Simulation summary

indium phosphide; DFT-PBEsol; volume: 25 Å³/atom; vs experiment: volume = 25.27 Å³/atom (diffraction)
GaB5N4As2 (P3m1), at 2 GPa; GFN1-xTB (tight binding); volume: 11 Å³/atom
AlB4N5 (R3m), +2% biaxial strain in the (10-10) plane; PET-MAD-S 1.6 (machine-learned potential); volume: 7 Å³/atom
TiHf4C2N3 (R3m), -0.75% uniaxial strain along [0001]; PET-MAD-S 1.6 (machine-learned potential); volume: 12 Å³/atom
Ta5CN4 (R-3m), at 1.5 GPa; SevenNet-l3i5 (machine-learned potential); volume: 11 Å³/atom
MnNiSb (I-4m2); SevenNet-l3i5 (machine-learned potential) (remark: not the ground state); volume: 17 Å³/atom; vs experiment: MnNiSb (F-43m): volume = 17.16 Å³/atom (diffraction)
wurtzite cadmium oxide; DFT-PBE; volume: 17 Å³/atom; vs experiment: CdO (Fm-3m): volume = 12.95 Å³/atom (diffraction)
ordered InSe0.625S0.375 (P3m1); MACE-MPA-0+D3(BJ) (machine-learned potential); volume: 29 Å³/atom